Calculated properties

X2 phase O5SiY2 by r2SCAN+rVV10 -> formation energy -3.71 eV per atom; vs lab value: formation enthalpy -2868 kJ/mol (high-temperature drop solution calorimetry)
AgAl3Sb2Te2 (No. 115) by r2SCAN+rVV10 -> bulk modulus 53 GPa
strontium aluminum molybdenum oxide Sr4Al6MoO16 (No. 119) by r²SCAN -> volume 15.7 Å³ per atom
Ca-Fe-Al compound CaFe3Al9 (No. 12) by Meep, on r2SCAN -> wire-grid extinction ratio at 193 nm 13.8 dB, wire-grid transmittance at 193 nm 32 %
chalcopyrite LiInTe2 (I-42d) by r²SCAN -> electron-phonon coupling λ with 0.1 holes per atom in r2SCAN 0.68, logarithmic mean energy of the phonons that couple with 0.1 holes per atom in r2SCAN 3.7 meV, superconducting temperature by anisotropic theory with 0.1 holes per atom in r2SCAN 1.1 K, superconducting temperature with 0.1 holes per atom in r2SCAN 1.0 K
half-Heusler LiMgBi (F-43m), gap: G0W0 by r2SCAN+rVV10 with the gap of G0W0@r2SCAN, with independent particles -> highest principal long-wave refractive index 3.03, energy of the single oscillator that stands for its dispersion 3.8 eV
samarium holmium silicide Sm2Ho3Si4 (No. 14) by r²SCAN -> volume 23.4 Å³ per atom
LaSc4Pd5 (P4/mmm) by r²SCAN -> phonon-limited resistivity at 300 K 18.0 μΩ cm
Ag2CuS4Sb (No. 82) by HSE06 -> calculated least direct gap 0.88 eV
thallium selenide Tl2Se3 (No. 9) by r²SCAN -> shear modulus 7 GPa, Young's modulus 19 GPa
SmZn2 (Imma) by r²SCAN -> formation energy -0.43 eV per atom
lithium calcium copper nitride LiCa2CuN2 (No. 136), (111) facet by r²SCAN -> surface energy 1.16 J/m²